Calculated properties

With DFT (PBEsol), we obtain for ordered Hf0.5Ti0.5Si2 [Amm2, no. 38] (+1% uniaxial strain along [001]) a maximum distance from Ti to its first-shell neighbors of 2.781 angstrom and a strain averaged over the two transverse directions of -0.200 %. Calculations on titanium diselenide [Fm-3m, no. 225] (at 2 GPa) with DFT (PBE) yield an average volume per atom of 20.8 A^3/atom. In the lab, TiSe2 (P-3m1) at ambient pressure shows a volume of 21.60 Å³/atom (diffraction). Calculations on ordered Hf0.5Zr0.5C [Fd-3m, no. 227] with DFT (PBE) (remark: doubtful: it includes the strain energy of another functional's geometry) yield an E_form of -0.95 eV per atom. With DFT (PBEsol), we obtain for HfSnO4 [P21212] a density of 8.354 g/cc, an average nearest-neighbor distance of 2.030 angstrom, a unit-cell parameter a of 4.867 angstrom, a unit-cell parameter b of 5.178 angstrom, a lattice constant c of 5.697 angstrom and an average distance from the Sn site to its 7 nearest neighbors of 2.247 angstrom. Calculations on Ba2Bi [I4/mmm, no. 139] (+1% biaxial strain in the (001) plane) with DFT (PBE) yield an average DOS within approximately ±0.2 eV of the Fermi level of 0.597 states/eV per atom, a total energy per atom referenced to zero strain of 0.952 meV atom⁻¹ and an avg. in-plane stress (+ = tension) of 0.370 GPa. Calculations on HfZr2WC4 [Cm, no. 8] (+1% uniaxial strain along [001], other dimensions held) with DFT (PBEsol) yield an average DOS within approximately ±0.2 eV of the Fermi level of 0.299 states/eV per atom, a total energy per atom referenced to zero strain of 1.776 meV atom⁻¹ and a tension-positive uniaxial stress of 5.195 GPa. Calculations on ordered RuGe0.5Si0.5 [P21, no. 4] (+0.8% uniaxial strain along [001]) with DFT (PBEsol) yield a total energy per atom referenced to zero strain of 0.434 meV atom⁻¹ and a tension-positive uniaxial stress of 1.331 GPa. With HSE06@PBE, we obtain for an isolated sheet of aluminum chloride (+3% biaxial strain in its plane) a conduction band minimum below the vacuum level of 2.44 eV. Calculations on Ag6O2ClI [P4/mmm, no. 123] with DFT (PBE) (remark: doubtful) yield an average DOS within approximately ±0.2 eV of the Fermi level of 0.098 states/eV per atom. With DFT (PBE), we obtain for ordered Ge0.375Si0.625 [Cm, no. 8] (+1% uniaxial strain along [100]) an electron band mass of 0.27 m0. Calculations on LiMnCrF6 [P42nm, no. 102] with PBE+U yield an E_form of -3.08 eV per atom. Calculations on NbN [Fm-3m] with rSCAN (remark: doubtful: it includes the strain energy of another functional's geometry) yield an energy relative to the I41md phase of 195.5 meV atom⁻¹. Calculations on GeSi2N4 [P21/m, no. 11] (-2% biaxial strain in the (001) plane) with PBE0@PBE yield a calculated Eg^dir of 6.044 eV. With DFT (PBEsol), we obtain for K2InGaSe4 [I-42m] an average volume per atom of 26.6 A^3/atom. Calculations on TaWN2 [P3m1, no. 156] with DFT (PBE) yield an average DOS within approximately ±0.2 eV of the Fermi level of 0.625 states/eV per atom. With MACE-MPA-0 (machine-learned potential), we obtain for CaSrTa2O6 [P4/mmm, no. 123] a frequency of the lowest Γ-point optical mode (negative values denote imaginary frequencies) of -117.1 cm⁻¹. Calculations on niobium phosphide [Fm-3m, no. 225] with DFT (LDA) yield an average DOS within approximately ±0.2 eV of the Fermi level of 0.715 states/eV per atom, a Fermi-surface average of vF of 6.819 10⁵ m/s and an energy relative to the I41md phase of 409.9 meV atom⁻¹. Calculations on Zn2SnGeN4 [Pc, no. 7] with DFT (PBEsol) yield a calculated band gap of 0.78 eV. With PET-OMat-S (machine-learned potential), we obtain for MgCoO2 [Pmn21] (+2% biaxial strain in the (010) plane, other dimensions held) a total energy per atom referenced to zero strain of 7.524 meV atom⁻¹ and an avg. in-plane stress (+ = tension) of 4.636 GPa. With DFT (PBEsol), we obtain for palladium silicide [Fm-3m, no. 225] (+0.5% biaxial strain in the (001) plane) an average volume per atom of 15.1 A^3/atom. As measured, unstrained Pd2Si (P-62m) has a volume of 13.94 Å³/atom (diffraction). With DFT (LDA), we obtain for ZrPtS4 [P2/m, no. 10] (-2% biaxial strain in the (100) plane) an average volume per atom of 18.3 A^3/atom. With DFT (PBEsol), we obtain for VMgAs [Fmm2, no. 42] a magnetization M of 0.25 Bohr magnetons per atom. Calculations on ordered PbS0.6Te0.4 [I4/mmm, no. 139] (+0.75% biaxial strain in the (110) plane) with rev-vdW-DF2 yield a total energy per atom referenced to zero strain of 1.285 meV atom⁻¹ and an avg. in-plane stress (+ = tension) of 0.865 GPa. Calculations on BaSrMgO3 [Imm2, no. 44] with DFT (PBE) yield a calculated band gap of 1.51 eV.